Calculated properties

Au4Si, (110) film, about 8 Å thick, with Cd for the outermost Au; DFT-PBEsol; density of states within about 0.2 eV of the Fermi level 0.409 states/eV per atom
AlBN2 [P3m1, trigonal], Ge replacing B (Ge_B), 1/9 substitution; PBE0@PBE; theoretical widest gap near the Fermi level 2.349 eV; theoretical gap between filled and empty levels 1.825 eV; net spin moment of the cell 1 μB; largest spin moment on one atom 0.133 μB
BaPtO3 (barium platinate) [P63mc, hexagonal]; DFT-r2SCAN; formation energy -1.75 eV/atom
NaZnHgGaO4 [I-4]; DFT-r2SCAN; formation energy -1.51 eV/atom
HfCo4As2 [P42/mnm, tetragonal]; DFT-HSE06 (remark: doubtful: it includes the strain energy of another functional's geometry); formation energy -0.43 eV/atom
SrNiCuGa [R3m, rhombohedral], Zn replacing Cu (Zn_Cu), 1/8 substitution; DFT-HSE06; density of states within about 0.4 eV of the Fermi level 0.425 states/eV per atom
Au2AgAl [P4/mmm]; DFT-r2SCAN; formation energy -0.25 eV/atom
Pd3CuIn2 [P4/mmm]; DFT-PBEsol; volume 15.7 Å³/atom
L21 TiCo2Si; PET-OMat-S (machine-learned potential); formation energy -0.68 eV/atom [experiment: formation enthalpy = -245.6 kJ/mol, or -0.6364 eV/atom (powder, 298 K, high-temperature direct synthesis calorimetry)]
HfNbTi2C4 [Cm, monoclinic]; DFT-PBEsol; formation energy -0.87 eV/atom
CaMgSn6 [P4/mmm, tetragonal], neutral Ca vacancy (V_Ca), 32-site supercell; DFT-PBEsol; density of states within about 0.4 eV of the Fermi level 0.467 states/eV per atom
YInSeS2 [Cm]; r2SCAN+D3(BJ); theoretical band gap 0.84 eV
PtSeTe [P-3m1, trigonal], two-dimensional structure, layer count 2; rev-vdW-DF2; mean distance to the nearest neighbour 2.621 Å; height between the outermost atoms 18.33 Å; mean spacing of the layers 10.28 Å
V7Ru [I4/mmm, tetragonal], (100) surface, 10.5-Å-thick slab; DFT-PBEsol; work function 4.80 eV
Sc5Al3N8 [P2/m, monoclinic], P replacing N (P_N) (site 2 of 4), 1/16 substitution; r2SCAN+D3(BJ)-ATM; substitution energy 4.76 eV
Hg3SSeTe [Imm2, orthorhombic], neutral Hg vacancy (V_Hg) (next to 2 S and 2 Se), 30-atom cell, μi = μi(pure element); BLYP (remark: doubtful: it includes the strain energy of another functional's geometry); formation energy 1.50 eV
CsKPt2O4 [Pm]; BEEF-vdW; density of states within about 0.4 eV of the Fermi level 0.560 states/eV per atom
PtPd4Ni4 [I4/mmm], (110) surface, 11.3 Å film; DFT-PBEsol; surface energy 1.97 J/m2
LiAgBi2Se4 [P2/m, monoclinic], neutral Ag-on-Li antisite defect (Ag_Li), 32-atom cell, μi = μi(pure element); DFT-PBEsol; formation energy 1.88 eV
Y5Ru4Ni [P4/mmm, tetragonal]; HISS; theoretical band gap 0.00 eV
Ti13Nb3 [Amm2, orthorhombic], Hf replacing Ti (Hf_Ti) (site 1 of 7), 1/26 substitution; DFT-r2SCAN; lattice constant a 6.567 Å; lattice constant b 8.909 Å; lattice constant c 9.625 Å; mean distance from the doped site to its 10 nearest neighbours 2.933 Å; change in volume per atom 0.971 %
InGa3N2As2 [Cmm2, orthorhombic], neutral Ga vacancy (V_Ga) (site 1 of 2), 32-site supercell; DFT-r2SCAN; density of states within about 0.4 eV of the Fermi level 0.144 states/eV per atom
Ta2BSe2 [R-3m, rhombohedral]; HSE06+D3(BJ); density of states within about 0.2 eV of the Fermi level 0.253 states/eV per atom
Sn3P4 [R-3m, rhombohedral], (11-20) surface, 6.1-Å-thick slab; r2SCAN+D3(BJ)-ATM; density of states within about 0.2 eV of the Fermi level 0.338 states/eV per atom